formula  space group  case  theory  remark  result  lab value
La2GeS5  Pbam  (100) facet, 11.6 Å thick film  r2SCAN+rVV10  -  surface energy 0.70 J/m²  -
PdCu2Al  F-43m  -  vdW-DF-cx  doubtful: it includes the strain energy of another functional's geometry  energy of formation -0.36 eV per atom  -
Li2MgIn  Fm-3m  (110) surface, 14.1 Å film  rVV10  -  work function 3.86 eV  -
Ga2S2Te  R-3m  sheet, 1 layer  LDA  -  calculated band gap 0.00 eV  -
ordered Hf0.5Ti1.5C  P-3m1  -  PET-OMat-S (machine-learned potential)  -  energy of formation -0.65 eV per atom  -
Ru3Pd2Ni3Ge8  Pm  neutral Ru self-interstitial (Ru_i), pure-element reservoirs, 32-atom supercell  r²SCAN  -  defect formation energy 2.66 eV  -
WRh  Pmma  (100) facet, 6.6 Å thick film  GGA-PBEsol  -  work function 5.08 eV  -
AlB3N3As  Pm  -  r²SCAN  -  density of states within about 0.4 eV of the Fermi level 0.143 states/eV per atom  -
LaCo2P2  P4/nmm  -  GGA-PBEsol  -  density of states within about 0.2 eV of the Fermi level 0.609 states/eV per atom; spin polarisation near the Fermi level 8.80 %; largest spin moment on one atom 0.574 μB  LaCo2P2 (I4/mmm): ordered moment = 0.44 μB (for Co, by neutron diffraction, on a polycrystal)
Np2Se5  P42/nmc  (001) surface, 15.5 Å film  r²SCAN  doubtful: the cells may be in different spin or electronic states, so their differences needn't come from the stated change  work function 4.63 eV  -
vacancy-ordered double perovskite K2TiCl6  -  (111) facet, 11.2 Å thick film  r²SCAN  -  calculated smallest direct gap 2.503 eV  -
TaSSe  R3m  2D sheet, 2-layer-thick film  rev-vdW-DF2  doubtful  work function 5.93 eV  -
ordered BeHg0.5Zn0.5S2  Cm  (010) facet, 9.2 Å thick film  HSE  -  electron affinity 3.33 eV  -
VMo3  Fm-3m  (110) facet, 4.4 Å thick film  HSE  -  work function 4.51 eV  -
KAg3Te2  C2/m  (100) facet, 15.7 Å thick film  HSE  -  electron affinity 3.38 eV  -
Zn2CdHgTe3Se  Cm  -  HSE  -  energy of mixing from Zn2CdHgSe4 and Zn2CdHgTe4 in the I-42m structure 8.219 meV/atom  -
Mg2Pd2In3  C2/m  (100) facet, 13.7 Å thick film  GGA-PBEsol  -  surface energy 1.02 J/m²  -
MgNi5  -  thin film exposing the (010) face, slab thickness of about 11 Å  PBEsol+SOC  -  net moment 0.39 μB per atom  -
Ca2Pd4InSn  P-3m1  neutral vacancy on the Sn sublattice (VSn), 32 atoms per supercell  r²SCAN  -  density of states within about 0.4 eV of the Fermi level 0.434 states/eV per atom  -
Y6Rh5Ga  C2/m  neutral C interstitial, 24-atom cell, from the pure elements  r2SCAN+D3(BJ)  doubtful: it includes the strain energy of another functional's geometry  defect formation energy 0.60 eV  -
CrPt5  Amm2  Ni substituting for Cr (NiCr), on 1 of 6 sublattice sites  GGA-PBEsol  -  density of states within about 0.4 eV of the Fermi level 1.397 states/eV per atom; spin polarisation near the Fermi level 9.28 %; largest spin moment on one atom 2.407 μB  -
stannite Ag2CdGeSe4  -  Zn substituting for Ag (ZnAg), on 1 of 8 sublattice sites  r2SCAN+SOC  -  substitution energy -0.39 eV  -
Co2Al2Ge  P-3m1  neutral Al antisite on the Ge site (AlGe), pure-element reservoirs, 30-atom supercell  PET-OMat-S (machine-learned potential)  -  defect formation energy -0.24 eV  -
CaMgSn  P4/nmm  As substituting for Sn (AsSn), on 1 of 8 sublattice sites  GGA-PBEsol  -  density of states within about 0.4 eV of the Fermi level 0.362 states/eV per atom  -